Calculated properties

crystal	space group	case	functional	remark	result	expt.
CsTaAs₂O₈	C2/m, monoclinic	-1% biaxial strain in the (010) plane	HSE	-	length of lattice vector a 8.878 Å; cell length b 5.477 Å; cell parameter along the c axis 9.049 Å; ρ_calc 4.473 g/cc; average distance from each atom to its closest neighbor 1.818 Å; shortest As–neighbor distance in the first coordination shell 1.630 Å	-
L12 VCo₃	-	+3% biaxial strain in the (111) plane	LDA	-	density of states within about 0.2 eV of the Fermi energy 0.880 states/eV per atom; Fermi velocity averaged over the Fermi surface 2.743 10⁵ m/s; E_strained − E_unstrained 35.67 meV/atom; half-trace of the in-plane stress tensor (compression negative) 17.25 GPa	-
WRu₃CoSi₅	P4mm, tetragonal	-2.4% biaxial strain in the (001) plane	GGA-PBEsol	-	density of states within about 0.2 eV of the Fermi energy 0.470 states/eV per atom; E_strained − E_unstrained 20.89 meV/atom; half-trace of the in-plane stress tensor (compression negative) -11.72 GPa	-
Tl₄MnPbF₁₂	R-3m, rhombohedral	at 6 GPa	GGA-PBEsol	-	cell volume per atom 14.7 Å³ per atom	-
Fe₃Al₂Si	P-3m1, trigonal	-1% biaxial strain in the (0001) plane	GGA-PBEsol	-	(0001) out-of-plane strain 0.546 %	-
B2Al2NP3	P3m1	-	GGA-PBEsol	-	calculated bandgap energy 0.00 eV	-
D022-type Ni₃Al	-	-	RPA@PBEsol	doubtful: it includes the strain energy of another functional's geometry	ΔEf -0.34 eV per atom	Ni3Al (Pm-3m): formation enthalpy = -153 kJ/mol, or -0.397 eV/atom (298 K, Knudsen effusion mass spectrometry)
Rb2SiH6	Fm-3m	-	GGA-PBEsol	-	compression modulus 20 GPa	-
ScCu2Zn	Fm-3m	-	mBEEF	-	density of states within about 0.2 eV of the Fermi energy 0.572 states/eV per atom; Fermi velocity averaged over the Fermi surface 5.393 10⁵ m/s	-
Ti2AlRuN4	P-6m2	-	HSE	-	calculated bandgap energy 0.00 eV	-
B1 TiC	-	-	r²SCAN	-	compression modulus 262 GPa	bulk modulus = 240 GPa
GeF₄	C2/c, monoclinic	+1% biaxial strain in the (010) plane	vdW-DF-cx	-	average electron effective mass 0.97 m₀	-
B20 CoSi	P2₁3, cubic	-	GGA-PBEsol	-	calculated bandgap energy 0.00 eV	-
Hf₂N₂O	C2/m, monoclinic	+1% biaxial strain in the (001) plane	GGA-PBEsol	-	cell volume per atom 11.7 Å³ per atom	-
InAl₂P₃	C2/m, monoclinic	at 0.5 GPa	GGA-PBEsol	-	cell volume per atom 22.2 Å³ per atom	-
NbMoTe₄	Amm2, orthorhombic	+1.6% uniaxial strain along [100]	OFR2	-	density of states within about 0.2 eV of the Fermi energy 0.568 states/eV per atom	-
SnGeSe₂	Pmc2₁, orthorhombic	-	r2SCAN+rVV10	-	ρ_calc 5.727 g/cc; average distance from each atom to its closest neighbor 2.602 Å	-
RbTlP	C2/m, monoclinic	-	PET-MAD-S 1.6 (machine-learned potential)	without LO-TO splitting	highest phonon wavenumber at q = 0 (without LO–TO splitting) 237 1/cm	-
CrHfF₆	I4/mmm, tetragonal	no spin	LDA	doubtful: it includes the strain energy of another functional's geometry	total energy with respect to the ferromagnetically initialized calculation 1387 meV per Cr atom	-
6H-ZnS	P63mc	-	Stillinger-Weber (force field)	-	cell volume per atom 19.7 Å³ per atom	ZnS (16-layer polytype, P63mc): volume = 19.78 Å³/atom (diffraction)
Fe₉O₁₀	P-1, triclinic	-	vdW-DF-C09	not the ground state; doubtful: it includes the strain energy of another functional's geometry	ΔEf -1.17 eV per atom	-
AuAg₂In₄	C2/m, monoclinic	-	GGA-PBEsol	-	lowest q = 0 optical phonon frequency ν_opt (minus sign if imaginary) 47.47 1/cm	-
Cr2TiNbN4	Cm	-	mBEEF	doubtful: the cell's symmetry or starting geometry may have kept it from a lower structure	largest atomic spin magnetic moment 2.652 μB	-
Pt₂TaTe₆	C2/m, monoclinic	on the lattice of Zr2TaTe6	r2SCAN+rVV10	-	density of states within about 0.2 eV of the Fermi energy 0.502 states/eV per atom	-